- rhombohedral BaMgSe2 in R-3m: GGA-PBEsol V/N 27.2 Å³/atom
- trigonal CdZn5S6 in P3m1, at 1 GPa: GGA-PBEsol V/N 19.8 Å³/atom
- AuCu4In3 in P-6m2: r²SCAN V/N 17.6 Å³/atom
- chalcopyrite copper gallium sulfide, -1.2% biaxial strain parallel to (100): GGA-PBEsol V/N 18.4 Å³/atom [observed: unstrained CuGaS2 (I-42d): volume 18.72 Å³/atom (diffraction)]
- tetragonal CoNiSi4 in P4/mmm: GGA-PBE V/N 13.0 Å³/atom
- orthorhombic Ba2ScTaO6 in Pmm2, -3% uniaxial strain parallel to [100]: MACE-MPA-0 (machine-learned potential) V/N 14.4 Å³/atom
- hexagonal VTiC2 in P-6m2: GGA-PBEsol V/N 9.3 Å³/atom
- monoclinic YIn2N3 in C2/c: PET-OMat-S (machine-learned potential) V/N 13.6 Å³/atom
- tetragonal aluminum tantalate in I-4m2: GGA-PBE V/N 11.8 Å³/atom [observed: AlTaO4 (C2/m): volume 11.73 Å³/atom (diffraction)]
- trigonal TaNbWC3 in P3m1: GGA-PBEsol V/N 10.7 Å³/atom
- AgCuAl2 in P4mm: DFT-LDA V/N 14.5 Å³/atom
- tetragonal ordered Cd0.5Zn0.5Te in P-4m2, -2.4% biaxial strain parallel to (110): GGA-PBE V/N 31.7 Å³/atom